First-principles data

When MgAlInS$_4$ (space group P222, #16) is calculated with PET-OMat-S (machine-learned potential), the VRH shear modulus G is 20.82 GPa, the Hill Young's modulus E$_H$ is 53.03 GPa, the highest Γ-point phonon frequency of the simulation cell is 442.4 1/cm, the VRH Poisson's ratio is 0.274, the longitudinal acoustic velocity (polycrystalline average) is 4.795 km/s and the isotropic aggregate V$_S$ is 2.676 km/s.
We ran r²SCAN+SOC on Ta$_2$Ti$_2$CN (space group P3m1, #156) and found that its atomic volume is 13.1 Å3/atom.
We ran DFT-r2SCAN on ZrGe$_2$C$_3$ (space group Imm2, #44) and found that its calculated bandgap energy is 1.09 eV.
When ordered LuTe$_{0.5}$S$_{0.5}$ (space group R3m, #160) is calculated with DFT-PBEsol, the calculated bandgap energy is 0.00 eV.
We ran r²SCAN+rVV10 on SnZnTe$_2$ (space group P3m1, #156) and found that its formation energy is -0.28 eV per atom.
We ran r²SCAN-L on Zr$_2$CuSb$_3$ (space group P-4m2, #115) and found that its density of states within about 0.2 eV of the Fermi energy is 0.529 states/eV per atom.
We ran DFT-HSE06 on ordered Hf$_{0.5}$Zr$_{0.5}$Cu (space group P4mm, #99) and found that its density of states within about 0.2 eV of the Fermi energy is 0.474 states/eV per atom and its ⟨v$_F$⟩ is 5.440 10⁵ m/s.
When Au$_2$Ag$_8$InSb (space group C2/m, #12) (P = 2.5 GPa) is calculated with r²SCAN+D3(BJ), the atomic volume is 17.5 Å3/atom.
We ran PBEsol+DMFT on Y$_2$Mn$_2$IrRuGe$_4$ (space group C222, #21) and found that its largest paramagnetic-state d-shell local moment at long times is 2.962 Bohr magnetons and its highest instantaneous on-site magnetic moment of the d electrons is 3.239 Bohr magnetons.
When chalcopyrite lithium indium telluride is calculated with DFT-r2SCAN, the calculated bandgap energy is 1.91 eV. In the lab, it shows a band gap of 1.46 eV (chalcopyrite).
We ran DFT-PBEsol on ordered Sc$_{0.5}$In$_{0.5}$N (space group P3m1, #156) and found that its lowest ω$_{opt}$(Γ) (< 0 if imaginary) is 121.5 1/cm, its mean electronic dielectric constant ε$_∞$ is 6.944, its average lattice thermal conductivity at 300 K is 58.44 W m⁻¹ K⁻¹, its lattice contribution to the thermal conductivity normal to the c axis at 300 K is 67.07 W m⁻¹ K⁻¹, its c-axis lattice thermal conductivity at 300 K is 41.18 W m⁻¹ K⁻¹ and its Tr(κ$_L$)/3 at 300 K with zero isotopic mass variance is 58.71 W m⁻¹ K⁻¹.
When CsTlI2 (space group R3m) is calculated with DFT-HSE06, the calculated bandgap energy is 3.76 eV.
We ran DFT-r2SCAN on ordered Sr$_2$Zn$_{0.5}$Cd$_{0.5}$As$_2$ (space group Cm, #8) and found that its atomic volume is 28.2 Å3/atom.
We ran DSH on TiGeSi2O8 (space group Immm) (+1.6% biaxial strain in the (001) plane, other dimensions held) and found that its calculated bandgap energy is 4.90 eV.
When NiCu2 (space group I4/mmm) (-1.6% uniaxial strain along [110]) is calculated with PET-OMAD-S (machine-learned potential), the strain energy E$_s$ is 0.728 meV/atom and the axial stress under uniaxial loading (tensile positive) is -1.297 GPa.
When PdSiS$_3$ (space group C2/m, #12) (-2.25% axial strain in the [010] direction) is calculated with DFT-HSE06, the calculated minimum direct band gap is 2.550 eV.
We ran PET-OMat-S (machine-learned potential) on rutile-type ruthenium(IV) oxide (-2.25% biaxial strain parallel to (001)) and found that its lowest ω$_{opt}$(Γ) (< 0 if imaginary) is 194.8 1/cm.
We ran MACE-MPA-0 (machine-learned potential) on Y$_3$AlN$_4$ (space group R3m, #160) (in the unit cell of In$_3$AlN$_4$) (remark: without LO-TO splitting) and found that its ω$_{max}$(Γ) is 783 1/cm.
We ran r²SCAN+rVV10 on 2H-MoTe2 (space group P63/mmc) (-1% uniaxial strain along [1-100]) and found that its calculated minimum direct band gap is 1.115 eV. Measurements on unstrained MoTe2 (P63/mmc) find a smallest direct gap of 1.06 eV (spectroscopic ellipsometry).
We ran DFT-PBEsol on ordered Mg$_{0.5}$Zn$_{0.5}$SnO$_3$ (space group R3, #146) and found that its lowest ω$_{opt}$(Γ) (< 0 if imaginary) is 124.2 1/cm.
We ran PET-OMat-S (machine-learned potential) on Ca$_2$V$_2$O$_7$ (calcium pyrovanadate) (space group P-1, #2) and found that its atomic volume is 13.8 Å3/atom.
When Cs$_4$Br$_2$IClF$_4$ (space group Amm2, #38) is calculated with DFT-r2SCAN, the static k value is 8.7.
When B1 aluminum nitride (+1.2% biaxial strain parallel to (001)) is calculated with r²SCANh, the calculated bandgap energy is 5.92 eV. In the lab, unstrained AlN (2H, P63mc) shows a band gap of 6.2 eV (300 K).
We ran rVV10 on SnPt$_3$Te$_8$ (space group C2/m, #12) and found that its atomic volume is 28.1 Å3/atom.
When Ti$_2$AlN (space group C2/m, #12) is calculated with SG4, the atomic volume is 13.0 Å3/atom.
When Cs$_2$CaH$_2$F$_2$ (space group I4/mmm, #139) (P = 4 GPa) is calculated with optB88-vdW (remark: without LO-TO splitting), the ω$_{max}$(Γ) is 1121 1/cm.
We ran BLYP on TiAu$_5$ (space group Cmmm, #65) (P = 15 GPa) and found that its density of states within about 0.2 eV of the Fermi energy is 0.703 states/eV per atom, its spin polarization near the Fermi level is 25.88 % and its largest single-site spin moment (m$_{max}$) is 0.518 Bohr magnetons.
When ordered GaP$_{0.2}$As$_{0.6}$Sb$_{0.2}$ (space group R3m, #160) (+0.75% axial strain in the [11-20] direction) is calculated with DFT-r2SCAN, the lowest ω$_{opt}$(Γ) (< 0 if imaginary) is 41.04 1/cm.
We ran DFT-r2SCAN on BaAuZn$_2$Ga (space group Imm2, #44) and found that its formation energy is -0.42 eV per atom.
We ran DFT-r2SCAN on BaLu$_2$Se$_4$ (space group Fd-3m, #227) (remark: without LO-TO splitting) and found that its ω$_{max}$(Γ) is 199 1/cm.
We ran DFT-PBEsol on TiWCu$_2$Ge$_4$ (space group P4mm, #99) and found that its calculated bandgap energy is 0.00 eV.
When CsKAuSb (space group P2$_1$/m, #11) is calculated with DFT (LDA) (remark: doubtful: it includes the strain energy of another functional's geometry), the formation energy is -0.49 eV per atom.